According to r²SCAN, LaBe2Si2 (lanthanum beryllium silicide) (space group I4/mmm) has a ρ of 4.40 g/cm³, an atomization energy per atom of 4.54 eV atom⁻¹ and a total DOS at the Fermi energy of 0.40 per eV per atom.
According to a learned potential, on a structure that the potential relaxed and DFT didn't, LuAlSe3 (lutetium aluminum selenide) (space group Pnma) has a mean atomic volume of the structure optimised with a machine-learned potential and not with DFT of 27.30 Å^3/atom, a MLIP formation energy (MLIP-relaxed structure, no DFT relaxation) of -1.589 eV atom⁻¹ and a machine-learned force field energy above the hull of competing phases (MLFF-optimised geometry, not optimised by DFT) of 8 meV atom⁻¹.
At the PBEsol+DMFT at 600 K level, GaCrO3 (gallium chromium oxide) (space group R-3) (double counting: following, kelvin: 600) shows a magnetic-ion character at the poorer band edge in DMFT, set to 0 if gapless or if a wide band determines the gap of 81 %.
According to r²SCAN, Cu2MnAl Heusler alloy (space group Fm-3m) has a maximum magnetic moment on an individual atom of 3.73 μ_B, a magnetisation μ_0M of 0.86 T, a magnitude of the spin polarisation P at the Fermi energy of 9 % and an energy of the lowest non-ferromagnetic order relative to the ferromagnetic state of 96 meV per magnetic atom. In experiments on Cu2MnAl (Fm-3m), the ordered moment is 3.7 μB (for Mn, 77 K, neutron diffraction) and the saturation magnetisation is 0.912 T (low temperature, T to 0 K).
At the HSE06 level, ZnMn2F6 (zinc manganese fluoride) (space group C2/m) shows a theoretical min. direct gap of 4.25 eV and a ρ of 4.19 g/cm³.
According to r²SCAN, intermetallic Hf2Ni2Sn (space group P42/mnm) has a V/N of 16.6 Å^3/atom.
At the r2SCAN+U level, Fe2O3 (iron oxide) (space group Pmn21) shows an enthalpy of formation of -1.59 eV atom⁻¹. Experimentally, Fe2O3 (α, R-3c) has a formation enthalpy of -824.2 kJ/mol (298 K).
At the r²SCAN level, EuZr4S5 (europium zirconium sulfide) (space group P63/mmc) shows a V/N of 18.9 Å^3/atom.
At the PBE level, NaFeO3 (space group Fd-3m) shows a total magnetic moment per atom of 0.60 μB per atom.
At the diffusion Monte Carlo on cohesion (with LDA's fixed nodes, against r2SCAN+rVV10) level, anti-Ruddlesden-Popper Ba4Sb2O (space group I4/mmm) shows a DMC correction to the cohesive energy of -0.34 eV atom⁻¹.
At the r2SCAN with spin-orbit coupling in second variation level, K3Mn2F7 (space group I4/mmm) shows an orbital contribution μ_L to the moment of the most magnetic atom in r²SCAN of 0.000 μ_B.
At the r²SCAN level, intermetallic YbIrIn5 (space group P4/mmm) shows an enthalpy of formation of -0.46 eV atom⁻¹.